| crystal | symmetry | system | theory | remark | result | measured |
|---|---|---|---|---|---|---|
| orthorhombic KNaCu₂Br₄ | I222 | - | r2SCAN | - | volumetric mass density 3.591 g cm⁻³; avg. NN distance rNN 2.485 Å; unit-cell edge length a 7.225 Å; cell parameter along the b axis 7.879 Å; average distance from the Na site to its 4 nearest neighbors 2.862 Å | - |
| AlB3N3P | R3m | - | PBEsol | without LO-TO splitting | top zone-centre optical mode 1145 cm⁻¹ | - |
| orthorhombic ordered Sn₀.₂₅Ge₀.₁₂₅Si₀.₆₂₅ | Cmm2 | - | r2SCAN | - | enthalpy of formation 0.1 eV/atom | - |
| SrGeO2 | Pmmn | - | r2SCAN | doubtful | effective mass of electrons 1.10 m_e | - |
| hexagonal beryllium nitride | P6₃/mmc | ε_biax = -1.2% in the (0001) plane | PET-OMAD-S (machine-learned potential) | - | volume per atom 7 Å³ per atom | unstrained Be3N2 (Ia-3): volume 6.75 Å³/atom (diffraction) |
| orthorhombic hafnium germanate | Pmmm | - | LDA | - | directionally averaged hole effective mass (harmonic mean) 2.003 m_e | - |
| cubic diamond (carbon) | - | under uniaxial strain of +1.2% in the [111] direction | PBEsol | - | calculated direct band gap 5.280 eV | unstrained C (diamond, Fd-3m): smallest direct gap 7.3 eV (Γ25'v to Γ15c) |
| α-quartz silica | P3₂21 | under uniaxial strain of +0.5% in the [0001] direction | PET-OMat-S+D3(BJ) (machine-learned potential) | - | average κL at 300 K 7.220 W/m-K; κL perpendicular to c at 300 K 5.332 W/m-K; κL along the c axis at 300 K 11.00 W/m-K; isotropic average of the lattice thermal conductivity tensor at 300 K in the absence of isotopic disorder 7.238 W/m-K | unstrained SiO2 (quartz, P3121): thermal conductivity 7.8 W/(m K), thermal conductivity 0.0621 W/(cm K) (single crystal, in the basal plane, 300 K, recommended values, high purity), thermal conductivity 12 W/(m K) (along c, 323 K) |
| orthorhombic TaNbPd₃ | Cmcm | - | r2SCAN | - | softest optical mode frequency at q = 0 (negative if unstable) 81.46 cm⁻¹ | - |
| rhombohedral Fr₄ZnAs₂ | R3̄m | using the Fr₄ZnP₂ cell parameters | PBEsol | without LO-TO splitting | top zone-centre optical mode 334 cm⁻¹ | - |
| Tl3VSe4 | I-43m | +3% biaxial strain in the (111) plane | r2SCAN | - | volume per atom 31 Å³ per atom | - |
| rhombohedral Sn₇Se₅Te₂ | R3̄m | +2.25% [112̄0]/[0001] shear strain | r2SCAN | - | softest optical mode frequency at q = 0 (negative if unstable) -58.64 cm⁻¹ | - |
| LaSc2H3At6 | Cm | - | rVV10 | doubtful | effective mass of electrons 1.21 m_e | - |
| trigonal Ba₃SrNb₂O₉ | P3̄m1 | ε_biax = -3% in the (101̄0) plane | PBEsol | - | calculated direct band gap 2.974 eV | - |
| InGa2AlSb3As | P1 | - | HSE06 | - | Ga–neighbour distance averaged over the 4 closest atoms 2.617 Å | - |
| AgCuCdSiSe4 | I-4 | - | LDA | doubtful: the gap is so narrow that the bands may be inverted | effective mass of electrons 0.04 m_e | - |